r²SCAN gives hexagonal Mo3Rh2Ni (P-6m2, No. 187) a volume of 14.1 Å³ per atom.
HSE06 gives R-Nb2O5 (under biaxial strain of -1.5% in the (100) plane) a volume of 13.7 Å³ per atom. Experiment gives unstrained Nb2O5 (C2/m) a volume of 14.64 Å³/atom (diffraction).
SCAN gives Ti (Im-3m) a volume of 17.0 Å³ per atom. In experiments on it, the volume is 17.68 Å³/atom (298 K, diffraction).
HSE06 predicts that Sn2GeSi5 (Imm2) has a volume of 23.8 Å³ per atom.
r²SCAN gives tetragonal MgCu2TiSe4 (I-4, No. 82) a volume of 22.8 Å³ per atom.
r²SCAN gives trigonal In3N2Sb (P31m, No. 157) a volume of 21.0 Å³ per atom.
EAM (force field) gives hexagonal Fe4PtNi (P6/mmm, No. 191) (under biaxial strain of -1% in the (0001) plane) a volume of 11.2 Å³ per atom.
PBEsol predicts that hexagonal Y3PdNiCuSi3 (P-6, No. 174) (under biaxial strain of +2.4% in the (0001) plane) has a volume of 17.6 Å³ per atom.
r²SCAN predicts that monoclinic Sr2TeSeV4O16 (C2/m, No. 12) (at a pressure of 6 GPa) has a volume of 13.3 Å³ per atom.
MACE-MPA-0+D3(BJ) (machine-learned potential) predicts that monoclinic HgAlGaSe2Te2 (C2, No. 5) has a volume of 29.0 Å³ per atom.
HSE06 gives monoclinic CoRu5Sn6 (C2/m, No. 12) (under biaxial strain of -1.2% in the (001) plane) (remark: doubtful) a volume of 19.0 Å³ per atom.
r²SCAN gives trigonal Al8P4As3Sb (P3m1, No. 156) a volume of 22.4 Å³ per atom.
PBEsol predicts that orthorhombic NbNiGe (Pnma, No. 62) (under biaxial strain of +2% in the (001) plane) has a volume of 14.2 Å³ per atom.
SCAN+rVV10 predicts that tetragonal CaAgGa3 (I4mm, No. 107) has a volume of 19.5 Å³ per atom.
r²SCAN predicts that rhombohedral GaAl3BAs5 (R3m, No. 160) (R3m chemical order, 7% hetero-pairs) has a volume of 21.1 Å³ per atom.
optPBE-vdW gives Mg2CdZnO4 (P3m1) a volume of 13.4 Å³ per atom.
r2SCAN+SOC predicts that orthorhombic In7Zn5 (Pmm2, No. 25) has a volume of 21.5 Å³ per atom.
r²SCAN predicts that Sc2Al3BN6 (R3) (+1% biaxial strain in the (0001) plane) has a volume of 10.8 Å³ per atom.
PBEsol gives cubic K2TaI6 (Fm-3m, No. 225) a volume of 38.8 Å³ per atom.
vdW-DF-cx predicts that rhombohedral Li2HCl (R-3m, No. 166) (under biaxial strain of +2% in the (0001) plane) has a volume of 13.7 Å³ per atom.
r²SCAN gives Ag2SiS3 (P21/c) (+1% biaxial strain in the (001) plane) a volume of 21.6 Å³ per atom.
PBEsol predicts that orthorhombic Li2CdSiSe4 (Pmn21, No. 31) has a volume of 23.7 Å³ per atom.
SevenNet-l3i5 (machine-learned potential) predicts that Cd2CoSn (P63/mmc) has a volume of 18.9 Å³ per atom.
r²SCAN gives TcPdO4 (P21/c) (+3% biaxial strain in the (001) plane) a volume of 11.3 Å³ per atom.